First-principles data

r²SCAN+rVV10 with independent particles and HSE06's gap, at long wavelengths gives TlBaF5 (space group P212121, No. 19) (gap: HSE06, wavelength: 589, thickness: 500) an independent-particle refractive index in the long-wavelength limit of 1.67 and an IPA birefringence Δn(0) in the static limit of 0.051.
r²SCAN with independent particles and HSE06's gap, at long wavelengths predicts that MgSiF6 (space group R-3, No. 148) (gap: HSE06, wavelength: 157, thickness: 500) has an independent-particle refractive index in the long-wavelength limit of 1.36 and an IPA birefringence Δn(0) in the static limit of 0.001.
r²SCAN with independent particles and HSE06's gap, at long wavelengths gives Ba3P2F4 (space group C222, No. 21) (gap: HSE06, wavelength: 589, thickness: 500) an independent-particle refractive index in the long-wavelength limit of 2.12 and an IPA birefringence Δn(0) in the static limit of 0.420.
Experiment gives La2Si2O7 (phase not stated) a refractive index of 1.762 (at 589 nm, greatest principal value). r²SCAN with independent particles and HSE06's gap, at long wavelengths predicts that G-type La2Si2O7 (gap: HSE06, wavelength: 265, thickness: 500) has an independent-particle refractive index in the long-wavelength limit of 1.74 and an IPA birefringence Δn(0) in the static limit of 0.002.
r²SCAN with independent particles and HSE06's gap, at long wavelengths gives C28H2O10N28S4 (space group P-1, No. 2) (gap: HSE06, wavelength: 589, thickness: 500) an independent-particle refractive index in the long-wavelength limit of 1.90 and an IPA birefringence Δn(0) in the static limit of 0.734.
Experiment gives BaTiS3 (P63/mmc) a refractive index of 3.37 (along c, polarised FTIR with ellipsometry). Experiment gives BaTiS3 (phase not stated) a size of the birefringence of 0.76 (single crystal, largest value reported). r²SCAN with independent particles and r²SCANh's gap, at long wavelengths predicts that BaTiS3 (space group Cc) (gap: own, wavelength: 589, thickness: 500) has an independent-particle refractive index in the long-wavelength limit of 2.82 and an IPA birefringence Δn(0) in the static limit of 0.346.
r²SCAN with independent particles and HSE06's gap, at long wavelengths predicts that Cs5GeO3(NH)(NH2) (space group C2/m, No. 12) (gap: HSE06, wavelength: 589, thickness: 500) has an independent-particle refractive index in the long-wavelength limit of 1.75 and an IPA birefringence Δn(0) in the static limit of 0.036.
r²SCAN+U with independent particles and r²SCAN+U's gap, at long wavelengths gives Ni7O8 (space group Fm-3m, No. 225) (gap: own, wavelength: 589, thickness: 500) an independent-particle refractive index in the long-wavelength limit of 2.51 and an IPA birefringence Δn(0) in the static limit of 0.001.
r²SCAN with independent particles and HSE06's gap, at long wavelengths gives CuAs2 (space group P21/c, No. 14) (gap: HSE06, wavelength: 589, thickness: 500) an independent-particle refractive index in the long-wavelength limit of 4.05 and an IPA birefringence Δn(0) in the static limit of 0.349.
r²SCAN with independent particles and HSE06's gap, at long wavelengths gives Cs2Se2O7 (space group P1, No. 1) (gap: HSE06, wavelength: 589, thickness: 500) an independent-particle refractive index in the long-wavelength limit of 1.61 and an IPA birefringence Δn(0) in the static limit of 0.018.